Simulation summary

With DFT-PBE, we obtain for metacinnabar (HgS) an average volume per atom of 27 Å3/atom. As measured, it has a volume of 25.05 Å³/atom (diffraction).
Calculations on BaFeCrF7 (C2/c) with DFT-r2SCAN yield a net magnetization of 0.0 μ_B/atom.
Calculations on ZrIr (Pm3̄m) with MACE-MPA-0 (machine-learned potential) yield an E_form of -0.8 eV/atom.
With revPBE, we obtain for Ge₂C (P3m1) an electronic DOS in a window of about ±0.2 eV centered on the Fermi energy of 0.225 states/eV per atom.
With DFT-PBEsol, we obtain for Zn₅PbSeTe₅ (P3m1) a volumetric mass density of 5.928 g cm⁻³, an avg. NN distance rNN of 2.621 Å, an a-axis length of 4.253 Å, a unit-cell parameter c of 22.37 Å and a Pb-site bond length averaged over the 4 nearest neighbours of 3.094 Å.
Calculations on BAl3Sb2As2 (Amm2) with PBE+D4 yield an E_form of 0.0 eV/atom.
With DFT-PBE, we obtain for PtRb₂C₂ (P3̄m1) (remark: without LO-TO splitting) a highest phonon wavenumber at q = 0 (without LO–TO splitting) of 1777 cm⁻¹. In the lab, it shows a highest zone-centre phonon of 1833 cm⁻¹ (powder, Raman).
Calculations on Cd₅SeTe₄ (R3m) with MACE-MPA-0 (machine-learned potential) yield a single-crystal elastic constant C44 of 9.99 GPa.
With DFT (LDA), we obtain for In₂SeS (P3̄m1) (remark: without LO-TO splitting) a highest phonon wavenumber at q = 0 (without LO–TO splitting) of 283 cm⁻¹.
With DFT-PBEsol, we obtain for a two-dimensional crystal of LaTe₂I₂ an ionization potential of 5.7 eV.
Calculations on Ti₂NaCAs (P4mm) with WC yield a theoretical VBM–CBM gap of 0.0 eV.
With DFT-PBEsol, we obtain for ScAl2N3 (Cm) (remark: doubtful: it includes the strain energy of another functional's geometry) an E_form of -1.5 eV/atom.